Simulation summary

SnCs₂SeS₂ in C2/m; r2SCAN+rVV10; volume: 36.7 A^3/atom
NaLi3NiTeO6 in C2; r2SCAN+U; volume: 9.8 A^3/atom
SnK₄Cl₆ in R3̄c; r2SCAN+rVV10; volume: 29.4 A^3/atom
ErCuTe₂O₆Br in P2₁/c; r2SCAN; volume: 16.7 A^3/atom [experiment: volume = 16.88 Å³/atom (293 K, diffraction)]
VIn₃Tl₃Br₈ in R3̄m; r2SCAN+U+rVV10; volume: 36.6 A^3/atom
WSrO₄ in P2₁/c; r2SCAN; volume: 15.7 A^3/atom
Fe6GaAl in Cmmm; r2SCAN; volume: 12.1 A^3/atom
IrBrCl₆ in C2/c; r2SCAN+rVV10; volume: 25.5 A^3/atom
Zn₃CaCs₂F₁₂ in R3̄m; r2SCAN; volume: 16.1 A^3/atom
RuMo₄Nb₅ in P4/mmm; r2SCAN; volume: 16.5 A^3/atom
CoCaRbBr₅ in C2/c; r2SCAN+U+rVV10; volume: 33.9 A^3/atom
Sr3In4Al2 in Cm; r2SCAN; volume: 28.2 A^3/atom
RhPtZn4Ge2 in P-6m2; r2SCAN; volume: 15.5 A^3/atom
AlZn₃Cu₄Ca₂ in P4̄m2; r2SCAN; volume: 17.3 A^3/atom
Ag₂Ca in Cmcm; r2SCAN; volume: 22.8 A^3/atom [experiment: Ag2Ca (Imma): volume = 23.05 Å³/atom (diffraction)]
TiPaRbO₅ in C2/c; r2SCAN; volume: 17.4 A^3/atom
Ga₂PdRhCa in I4̄m2; r2SCAN; volume: 18.3 A^3/atom
InZr₃N in C2/m; r2SCAN; volume: 18.7 A^3/atom
PdRh₄Ta₃ in Pmma; r2SCAN; volume: 15.2 A^3/atom
BeRu₃U₂ in R3̄m; r2SCAN; volume: 15.8 A^3/atom
C₂₀H₁₆Br₂CuN₈S₂ in P1̄; r2SCAN+rVV10; volume: 11.2 A^3/atom
Ac₄N₂Te₂S in C2/m; r2SCAN+rVV10; volume: 29.2 A^3/atom
SnMgSc₆ in P4/mmm; r2SCAN; volume: 23.6 A^3/atom
CuPrSi in P6₃/mmc; r2SCAN; volume: 20.8 A^3/atom [experiment: volume = 20.35 Å³/atom (diffraction)]
GaSrP in Pnma; r2SCAN; volume: 24.3 A^3/atom
beta-Li3N in P63/mmc; r2SCAN; volume: 8.4 A^3/atom [experiment: Li3N (P6/mmm): volume = 11.36 Å³/atom (diffraction)]
Fe₂CoF₈ in I4̄2m; r2SCAN+U; volume: 11.1 A^3/atom
MnNi₄Li₅O₁₀ in P1̄; r2SCAN+U; volume: 8.5 A^3/atom
Cu₄CaGe in F4̄3m; r2SCAN; volume: 14.7 A^3/atom
Ga₂ZnAu₄ in R3̄m; r2SCAN; volume: 17.4 A^3/atom
C8H6ClN3O in P-1; r2SCAN+rVV10; volume: 10.2 A^3/atom [experiment: volume = 10.88 Å³/atom (296 K, diffraction)]
PuTl₂I₄Br₂ in C2/m; r2SCAN+rVV10; volume: 38.9 A^3/atom